Simulation summary

cubic TiAl3 by SCAN+rVV10 -> near-Fermi-level density of states (DOS, window half-width ≈ 0.2 eV) 0.558 states/eV per atom, average band velocity magnitude at EF 5.272 10⁵ m/s
BaMgPd2In2 (P-3m1) by HSE06 hybrid DFT -> calculated energy band gap 0.00 eV
Rb2KPdCl5F (Cm) by r2SCAN+SOC -> V/N 27.4 Å³/atom
KSc2NbO6 (C2/m) by HSE06 hybrid DFT -> calculated energy band gap 4.94 eV
ordered In0.75Ga0.25As (P-4m2), (110) biaxial strain, ε∥ = +1.5%, ε⊥ = 0 by DFT (PBEsol) -> strain energy 4.616 meV/atom, mean in-plane stress (negative in compression) 1.796 GPa
In2Si2O7 (P2_1/c) by r2SCAN meta-GGA -> min. optical phonon freq. at Γ (imag. as negative) 71.55 cm⁻¹, ε∞ (isotropic average) 3.248, n_avg (long-wavelength limit, mean over directions) 1.802
cubic Mg2Si, (111) biaxial strain, ε∥ = +2%, ε⊥ = 0 by sX-LDA -> calculated direct band gap 1.667 eV [measured: unstrained Mg2Si (Fm-3m): smallest direct gap 2.17 eV]
TiSi5C6 (P3m1) by PET-OMat-S (machine-learned potential) -> min. optical phonon freq. at Γ (imag. as negative) 89.87 cm⁻¹
cubic AlN (F-43m), uniaxial [110] strain of -2% by r2SCAN+rVV10 -> calculated direct band gap 4.809 eV [measured: AlN (F-43m): smallest direct gap 5.93 eV (film, spectroscopic ellipsometry)]
Au2ZnGa2 (P-3m1) by MACE-MPA-0 (machine-learned potential) -> V/N 18.6 Å³/atom
InAl3PSb3 (R3m), uniaxial [11-20] strain of -1% by HSE06 hybrid DFT (remark: without LO-TO splitting) -> ω_max(Γ) 427 cm⁻¹
ordered Mg0.5Zn0.5S (I-42d) by PET-OMat-S (machine-learned potential) -> ΔHf -1.11 eV per atom
SrCuInS3 (Cmcm) by DFT (PBEsol) -> electron effective mass m* 0.19 m_0
HfTa2N (P4/nmm) by DFT (PBEsol) -> ΔHf -0.90 eV per atom
CaRuCuSi2 (I-4m2) by DFT (PBEsol) -> V/N 16.0 Å³/atom
CdAs2 (I4122), -4.5% biaxial strain in the (110) plane by DFT (PBEsol) (remark: without LO-TO splitting) -> ω_max(Γ) 265 cm⁻¹